Computed values

Formula  Symmetry  System  Functional  Remark  Result  expt.
AcMgCdAl2  P4_2/mmc, tetragonal  -  PBEsol  -  theoretical density 5.79 g cm⁻³; formation energy with respect to competing phases -1 meV atom⁻¹; density of states at the Fermi level 0.30 per eV per atom  -
Rb3Ba2WReSiO12  P-1  -  r2SCAN0  without LO-TO splitting  top zone-centre optical mode 1057 1/cm  -
TiTaO4  I-4m2  (102) surface  PBEsol  -  surface energy γ 1.0 J m-2  -
calcium magnesium nitride  P-3m1, trigonal  -  r²SCAN  -  calculated E_g 2.8 eV  band gap 3.25 eV (powder, optical reflectance)